r2SCAN gives orthorhombic La2TiO5 (-1% biaxial strain in the (010) plane) a lattice constant a of 10.92 Å, a lattice constant b of 3.959 Å, a lattice constant c of 11.32 Å, a density of 5.505 g/cm³, a mean distance to the nearest neighbour of 2.065 Å and a shortest distance from Ti to its first shell of neighbours of 1.781 Å. Measurements on La2TiO5 (Pnma) find a = 11.007, b = 3.944, c = 11.4 Å (293 K, diffraction, on the paper's own axes). Measurements on unstrained La2TiO5 (Pnma) find a density of 5500 kg/m³.

PET-OMAD-S (machine-learned potential) predicts that Y2Sc2GaN5 (C2/m, No. 12) has a formation energy of -1.53 eV per atom.

PBE gives TiMoRu3Co3 (P-4m2) (remark: doubtful: it includes the strain energy of another functional's geometry) a formation energy of -0.09 eV per atom.

PET-OMAD-S+D3(BJ) (machine-learned potential) gives lead zirconate titanate 50/50 (Amm2, No. 38) a volume of 13.2 Å³ per atom.

optB86b-vdW predicts that MgCd2SnO4 (Amm2, No. 38) (-1% uniaxial strain along [010]) has a hole mass (harmonic mean over directions) of 0.604 m_e.

RPBE+D3 predicts that wurtzite aluminium antimonide (P63mc, No. 186) has a lowest optical phonon at the zone centre (negative if imaginary) of 46.73 cm⁻¹.

GW (G₀W₀@PBE) gives CaCdZn2O4 (Amm2, No. 38) (+1.5% biaxial strain in the (010) plane) a calculated smallest direct gap of 1.648 eV.

GFN1-xTB (tight binding) gives SnSiGe2 (P3m1, No. 156) (+1.5% biaxial strain in the (0001) plane) an energy relative to the unstrained cell of 3.673 meV/atom and a mean in-plane stress, positive in tension of 1.615 GPa.